Compound & Symmetry & Case & observed & Method & Result \\
\hline
ScAlN2 & P-4m2 & +2% biaxial strain in the (001) plane & - & GGA-PBEsol & unit-cell edge length a 3.317 Å; c-axis lattice parameter 4.517 Å; mass per unit volume 3.339 g/cm^3; average nearest-neighbor distance ⟨dNN⟩ 1.976 Å; d_min(Al–first shell) 1.944 Å; maximum first-shell bond length around aluminum 1.944 Å \\
rock-salt SrS & Fm-3m & - & a = 6.019 Å, density 3.7 g/cm³ (NaCl type) & GGA-PBEsol & unit-cell edge length a 5.976 Å; mass per unit volume 3.724 g/cm^3; average nearest-neighbor distance ⟨dNN⟩ 2.988 Å; d_min(S–first shell) 2.988 Å; maximum first-shell bond length around sulfur 2.988 Å \\
Au2AgIn & P3m1 & - & - & GGA-PBEsol & unit-cell edge length a 3.040 Å; c-axis lattice parameter 9.112 Å; mass per unit volume 14.04 g/cm^3; average nearest-neighbor distance ⟨dNN⟩ 2.857 Å \\
cubic NbFeSb & F-43m, No. 216 & - & a = 5.953 Å (polycrystal, X-ray diffraction) & GGA-PBEsol & unit-cell edge length a 5.889 Å; mass per unit volume 8.799 g/cm^3; average nearest-neighbor distance ⟨dNN⟩ 2.550 Å \\
HfMoN2 & P-6m2 & - & - & GGA-PBEsol & unit-cell edge length a 2.975 Å; c-axis lattice parameter 5.514 Å; mass per unit volume 11.88 g/cm^3; average nearest-neighbor distance ⟨dNN⟩ 2.179 Å \\
cubic NiSi2 & Fm-3m, No. 225 & - & a = 5.395 Å (fluorite), density 4.828 g/cm³ (X-ray) & GGA-PBEsol & unit-cell edge length a 5.388 Å; mass per unit volume 4.878 g/cm^3; average nearest-neighbor distance ⟨dNN⟩ 2.333 Å; d_min(Ni–first shell) 2.333 Å; maximum first-shell bond length around nickel 2.333 Å \\
trigonal SrAlSiH & P3m1, No. 156 & -0.75% biaxial strain in the (0001) plane & unstrained SrAlSiH (P3m1): a = 4.214, c = 4.952 Å (powder) & GGA-PBEsol & unit-cell edge length a 4.172 Å; c-axis lattice parameter 4.818 Å; mass per unit volume 3.285 g/cm^3; average nearest-neighbor distance ⟨dNN⟩ 2.105 Å; d_min(Al–first shell) 1.761 Å; maximum first-shell bond length around aluminum 1.761 Å \\
rhombohedral SrHgO2 & R-3m, No. 166 & +0.75% biaxial strain in the (0001) plane & - & r²SCAN & unit-cell edge length a 3.869 Å; c-axis lattice parameter 19.10 Å; mass per unit volume 6.441 g/cm^3; average nearest-neighbor distance ⟨dNN⟩ 2.122 Å; d_min(Sr–first shell) 2.536 Å; maximum first-shell bond length around strontium 2.536 Å \\
trigonal CaMg2N2 & P-3m1, No. 164 & -2.4% biaxial strain in the (0001) plane & unstrained CaMg2N2 (P-3m1): a = 3.54, c = 6.091 Å & GGA-PBEsol & unit-cell edge length a 3.441 Å; c-axis lattice parameter 6.140 Å; mass per unit volume 3.077 g/cm^3; average nearest-neighbor distance ⟨dNN⟩ 2.168 Å; d_min(Ca–first shell) 2.558 Å; maximum first-shell bond length around calcium 2.558 Å \\
face-centered cubic Tc & - & - & Tc (hexagonal, P63/mmc): density 11.5 g/cm³ (293.15 K) & GGA-PBEsol & unit-cell edge length a 3.833 Å; mass per unit volume 11.55 g/cm^3; average nearest-neighbor distance ⟨dNN⟩ 2.710 Å \\
InAlO3 & R3m & - & - & GGA-PBEsol & unit-cell edge length a 3.242 Å; c-axis lattice parameter 17.93 Å; mass per unit volume 5.791 g/cm^3; average nearest-neighbor distance ⟨dNN⟩ 1.938 Å; d_min(O–first shell) 1.872 Å; maximum first-shell bond length around oxygen 1.898 Å \\
monoclinic NbAs2 & C2/m, No. 12 & - & a = 9.356, b = 3.382, c = 7.797 Å (powder XRD, on the paper's own axes), density 7.41 g/cm³ (monoclinic) & GGA-PBEsol & unit-cell edge length a 9.334 Å; b-axis length 3.365 Å; c-axis lattice parameter 7.772 Å; mass per unit volume 7.583 g/cm^3; average nearest-neighbor distance ⟨dNN⟩ 2.597 Å; conventional-cell β 119.4 degrees \\